{"formula": "C5H9NO3S", "sg": "P1", "case": "under an applied pressure of 1.5 GPa", "xc": "r2SCAN+D3(BJ)", "unit cell dimension a [angstrom]": 4.850, "lattice parameter b [angstrom]": 5.544, "lattice constant c [angstrom]": 6.242, "calculated density [g/cm³]": 1.709, "average nearest-neighbor distance [angstrom]": 1.135, "longest O–neighbour distance in the first coordination sphere [angstrom]": 1.251, "measured": "C5H9NO3S (P1): a = 5.09, b = 5.884, c = 6.521 Å (295 K, X-ray diffraction, on the paper's own axes)"}
{"formula": "SnFeMnV", "sg": "F-43m", "xc": "MACE-MPA-0 (machine-learned potential)", "remark": "without LO-TO splitting", "maximum zone-center phonon frequency (no LO-TO splitting) [cm-1]": 237}
{"formula": "B5AlP5As", "sg": "P3m1", "xc": "HSE06", "calculated smallest direct gap [eV]": 2.002}
{"formula": "Cu2Sc2Ba3O5S2", "sg": "I4/mmm", "case": "ε_biax = -1% in the (110) plane", "xc": "r²SCAN", "strain perpendicular to the (110) plane [%]": 0.624}
{"formula": "MgSnF6", "sg": "P4/mmm", "case": "P4/mmm order with 33% unlike pairs", "xc": "PET-MAD-S 1.6 (machine-learned potential)", "energy relative to the Fm-3m ordering [meV atom⁻¹]": 273.6}
{"formula": "C12H4Br4O2", "sg": "P21/c", "case": "under an applied pressure of 4 GPa", "xc": "r2SCAN+D3(BJ)", "V/N [Å3/atom]": 12.2, "measured": "C12H4Br4O2 (P21/c) at ambient pressure: volume 14.55 Å³/atom (100 K, diffraction)"}
{"formula": "LaAsO3", "sg": "R3m", "xc": "LDA", "remark": "doubtful: it relaxed to a cell whose proportions differ from the given one's by over 8%", "stiffness matrix element C13 [GPa]": 40.42, "stiffness matrix element C33 [GPa]": 23.40, "stiffness matrix element C44 [GPa]": 13.43, "Poisson's ratio (Voigt–Reuss–Hill average)": 0.383, "longitudinal wave speed cL in a polycrystal [km s⁻¹]": 3.731, "transverse sound velocity vt of the polycrystalline aggregate [km s⁻¹]": 1.627}
{"formula": "Ni3La4O8", "sg": "I4/mmm", "case": "under an applied pressure of 4 GPa", "xc": "r²SCAN", "D(E) averaged from about 0.4 eV below to about 0.4 eV above EF [states/eV per atom]": 0.212}